DFT results

Calculations on Ca2RhF8 (space group C2/m) with r²SCAN yield an elastic constant C11 of 140 GPa, an elastic constant C12 of 25.2 GPa, an elastic constant C13 of 61.3 GPa, an elastic constant C22 of 129 GPa, an elastic constant C23 of 40.1 GPa and an elastic constant C33 of 129 GPa.
With r²SCAN, we obtain for AgMgScF6 (space group P-31c) an in-plane electron effective mass m*_ab of 0.68 m_e and an effective mass of electrons along the crystallographic c axis of 0.64 m_e.
With r²SCAN, we obtain for Yb2AmNbO6 (space group Pc) an average Bader volume of Yb of 13.2 Å^3, an average Bader volume of Am of 18.9 Å^3, an average Bader volume of Nb of 9.2 Å^3 and an average Bader volume of O of 13.2 Å^3.
Calculations on HoCoIn5 (space group P4/mmm) with r²SCAN yield a ΔE_f of -0.30 eV per atom.
Calculations on Ti2FeAs (space group P21/m) with r²SCAN yield a largest local spin moment inside an integration sphere of 1.82 μ_B.
Calculations on TiNiAs (space group P-62m) with r²SCAN yield an average Bader charge of Ti of 1.37 e, an average Bader charge of Ni of -0.23 e and an average Bader charge of As of -1.14 e.
With HSE, we obtain for C14H13N5OZn (space group P-1) a calculated band-gap energy of 3.40 eV.
With r²SCAN, we obtain for AuCu3-type YbSn3 a cell volume per atom of 25.7 Å3/atom. Experiment gives it a volume of 25.68 Å³/atom (diffraction).
Calculations on RaTaF7 (space group P21/m) with r²SCAN yield an n-type DOS effective mass of 15 m_e, an effective density of states for electrons at T = 300 K of 1.4e+21 cm⁻³, an energy separation to the next conduction band of 0.00 eV, a hole eff. mass of 11 m_e, a valence band DOS mass of 13 m_e and an effective DOS N_v (T = 300 K) of 1.2e+21 cm⁻³.
Calculations on TlLaSiS4 (space group P21) with r2SCAN+rVV10 yield an electric field gradient V_zz at Tl of 6.20 ×10²¹ V/m², an electric field gradient asymmetry η at the thallium nucleus of 0.44, an electric field gradient V_zz at La of 7.47 ×10²¹ V/m², an electric field gradient asymmetry η at the lanthanum nucleus of 0.97, a magnitude of C_Q(La) of 37.2 MHz and a frequency of the uppermost La NQR line of 7.17 MHz.
With r²SCAN, we obtain for NiPtAl2 (space group P4/mmm) an imaginary part of the interband dielectric function at 3 eV of 12 and an imaginary part of the interband dielectric function at 5 eV of 7.0.
Calculations on Zr4Ir3Pd (space group Pm) with r²SCAN yield an average Bader volume of Zr of 13.5 Å^3, an average Bader volume of Ir of 24.4 Å^3 and an average Bader volume of Pd of 21.3 Å^3.
Calculations on Ba2Zn2Si3 (space group Cmcm) with r²SCAN yield an absorption cross section per unit volume of a small sphere in water from 400 to 700 nm of 11 μm²/μm³ and an absorption cross section per unit volume of a small sphere in water from 700 to 1350 nm of 4.9 μm²/μm³.
With r²SCAN, we obtain for AgAu5Sn (space group C2/c) a ρλ figure of merit along the worst transport axis of 19.1 ×10⁻¹⁶ Ω m².
Calculations on ordered BeTe0.5Se0.5 (space group P-4m2) with r²SCAN yield an average Bader volume of Be of 2.7 Å^3, an average Bader volume of Te of 40.0 Å^3 and an average Bader volume of Se of 34.1 Å^3.
With HSE, we obtain for K3Zn2HF6 (space group I4/mmm) a calculated band-gap energy of 5.12 eV.
Calculations on BaFeRuAs2 (space group I-4m2) with r²SCAN yield a ρλ figure of merit along the worst transport axis of 93.4 ×10⁻¹⁶ Ω m².
With r2SCAN+rVV10, we obtain for LiAg2Br3 (space group Cc) a ΔE_f of -0.81 eV per atom.
Calculations on Ca2Pt2Ge (space group C2/c) with r²SCAN yield a magnitude of C_Q(Ge) of 16.0 MHz and a frequency of the uppermost Ge NQR line of 2.67 MHz.
With r2SCAN+rVV10, we obtain for C9H14GdN3O10 (space group P-1) a N 2p PDOS per atom integrated over occupied states of 3.7, an occupied N 2p band centre relative to the VBM of -4.80 eV, a H 1s PDOS per atom integrated over occupied states of 0.6, an occupied H 1s band centre relative to the VBM of -5.12 eV, a Gd 5d PDOS per atom integrated over occupied states of 1.1 and an occupied Gd 5d band centre relative to the VBM of -3.35 eV.
With r²SCAN, we obtain for Mg3Ga (space group P63/mmc) a magnitude of C_Q(Ga) of 0.502 MHz and a frequency of the uppermost Ga NQR line of 0.251 MHz.
With r2SCAN+rVV10, we obtain for AgTa2Te4 (space group Pm) an absorption cross section per unit volume of a small sphere in water from 400 to 700 nm of 10 μm²/μm³ and an absorption cross section per unit volume of a small sphere in water from 700 to 1350 nm of 5.2 μm²/μm³.
Calculations on Ba2Pd6InGe (space group C2/m) with r²SCAN yield a modulus of rigidity (G) of 25.6 GPa, a modulus of elasticity of 68.5 GPa, a transverse contraction ratio of 0.34, a mass density of 7.97 g/cc, a bulk modulus B of 69.4 GPa and a universal elastic anisotropy index of 0.54.
With r2SCAN+U, we obtain for SrNi4O8 (space group R-3m) an average Bader volume of Sr of 19.4 Å^3, an average Bader volume of Ni of 7.2 Å^3 and an average Bader volume of O of 13.2 Å^3.